First-principles data

We ran DFT (r2SCAN) on monoclinic ZnPbAsSb [Cc] (at the lattice parameters of ZnSnAsSb) (remark: without LO-TO splitting) and found that its highest phonon wavenumber at q = 0 (without LO–TO splitting) is 252 cm^-1.
We ran PET-OMat-S (machine-learned potential) on rock salt BaO [Fm-3m] (under biaxial strain of -0.5% in the (001) plane) and found that its E(ε) − E(0) is 0.475 meV atom⁻¹ and its mean in-plane stress σ_∥ (positive = tensile) is -0.701 GPa.
When trigonal Nb2W3Mo4 [P-3m1] is calculated with r2SCAN+SOC, the ΔH_f is -0.09 eV atom⁻¹.
We ran DFT (PBEsol) on monoclinic Cs4Si2As3P [Cm] and found that its mean high-frequency relative permittivity is 6.264 and its mean long-wavelength refractive index is 2.503.
We ran OFR2 on tetragonal Si3Ge2Sn [I-4m2] (uniaxial strain ε = -2.4% along [001]) and found that its mean atomic volume is 22.6 Å³/atom.
When tetragonal WRu4Al3 [P4/mmm] is calculated with DFT (PBEsol), the calculated energy band gap is 0.00 eV.
When tetragonal ordered Mg0.25Zn0.75Se [P-4m2] is calculated with AM05, the direction-averaged hole mass m_h (harmonic mean) is 0.297 m₀.
We ran DFT (r2SCAN) on tetragonal MnAg2AuS4 [I-42m] (under biaxial strain of +1% in the (001) plane) (remark: without LO-TO splitting) and found that its highest phonon wavenumber at q = 0 (without LO–TO splitting) is 357 cm^-1.
We ran DFT-LDA on cubic Mn3GaC [Pm-3m] and found that its density of states N(E) averaged over approximately E_F ± 0.4 eV is 1.054 states/eV per atom, its electron spin polarization in an energy window around E_F is -34.10 % and its maximum local spin moment is 1.916 Bohr magnetons. Measurements on Mn3GaC (Pm-3m) find an ordered moment of 1.8 μB (for Mn, in the antiferromagnetic state, by neutron diffraction).
We ran DFT (r2SCAN) on Ba3V2O8 [R-3m] (+0.75% uniaxial strain along [1-100]) (remark: without LO-TO splitting) and found that its highest phonon wavenumber at q = 0 (without LO–TO splitting) is 872 cm^-1.
We ran SevenNet-0+D3(BJ) (machine-learned potential) on monoclinic SrCaMgTeO6 [Cm] and found that its K_0 is 131 GPa.
When rhombohedral Ga4AlPAs4 [R3m] (-2.25% biaxial strain in (0001), no Poisson relaxation) is calculated with hybrid DFT (HSE06), the lowest zone-center optical phonon frequency (negative if imaginary) is 47.85 cm^-1.
We ran optB88-vdW on rhombohedral La2PtAl3 [R-3m] and found that its lowest zone-center optical phonon frequency (negative if imaginary) is 78.17 cm^-1.
We ran SevenNet-0 (machine-learned potential) on trigonal MnNi3Ga2 [P-3m1] (under biaxial strain of +1.5% in the (0001) plane) and found that its E(ε) − E(0) is 4.596 meV atom⁻¹ and its mean in-plane stress σ_∥ (positive = tensile) is 3.919 GPa.
When ZnTi5 [P-6m2] is calculated with DFT (r2SCAN), the density of states N(E) averaged over approximately E_F ± 0.2 eV is 0.849 states/eV per atom, the unscreened plasma energy averaged over polarisation directions is 3.358 eV, the unscreened plasma energy in the basal plane is 3.895 eV, the Drude plasma energy ħω_p along the c axis is 1.867 eV, the ρ × λ (directional average) is 15.47 10⁻¹⁶ Ω m² and the in-plane ρ_0 × λ (⊥ c) is 11.64 10⁻¹⁶ Ω m².
We ran r2SCAN+rVV10 on Ni4Mn3Cu [Fmm2] and found that its magnetization M is 1.74 μB/atom.